DFT results

Within DFT (r2SCAN), 3R-silver iron oxide is found to have a density of 6.57 g cm⁻³, a ΔE vs. competing phases of -6 meV per atom and an E_coh of 4.42 eV/atom. Experiment gives it a density of 6.39 g/cm³ (delafossite, single crystal, Berman balance in toluene). V(O)× in Cs₂BeAlTiO₄(AsO₄) in No. 7 was studied in hybrid DFT (HSE06), where its vacancy-induced change in total magnetic moment equals 0.00 μB. Within r2SCAN+rVV10, zinc carbodiimide in No. 122 is found to have an enthalpy of formation of -0.2 eV/atom. Within DFT (r2SCAN), a (001) slab of Sc₂BiAs in No. 129 is found to have a work function φ of 4.4 eV. strontia in No. 194 was studied in hybrid DFT (HSE06), where its calculated E_g^dir equals 4.54 eV, its calculated E_g^SOC equals 4.54 eV, its density equals 5.10 g cm⁻³ and its ΔE vs. competing phases equals 94 meV per atom. Measurements on SrO (cubic, Fm-3m) find a density of 4.99 g/cm³ (single crystal, 300 K). Measurements on SrO (phase not stated) find a smallest direct gap of 5.79 eV (2 K, at X). Measurements on SrO (rocksalt, Fm-3m) find a band gap of 6.1 eV (powder, O K-edge XES and XAS). A (010) slab of Rh₄SnBi₄Sb₃ in No. 1 was studied in r2SCAN+rVV10, where its γ_surf equals 1.1 J/m^2. Within DFT (r2SCAN), the (210) surface of CaTiTeO6 in Pna21 is found to have a valence band maximum below the vacuum level of 6.0 eV. PbMg₃₁Zn₈O₄₀ in No. 87 was studied in DFT (r2SCAN), where its bulk modulus B_0 equals 167 GPa. A (0001) slab of Ba₂SnB₆O₁₂ in No. 148 was studied in DD-RSH-CAM, with the vacuum from r2SCAN, where its DD-RSH-CAM ionization potential of the most stable surface equals 5.96 eV. NdThGeTaO₈ in No. 5 was studied in DFT (r2SCAN) (remark: 4f moments left out), where its net spin moment equals 0.0 Bohr magnetons per atom. Zr₃₇N₃₈ in No. 148 was studied in DFT (r2SCAN), where its density equals 7.10 g cm⁻³, its ΔE vs. competing phases equals 10 meV per atom, its E_coh equals 7.16 eV/atom and its electronic DOS g(E_F) equals 0.29 per eV per atom. Within DFT (r2SCAN), CoIrB₄ in No. 25 is found to have an enthalpy of formation of -0.1 eV/atom.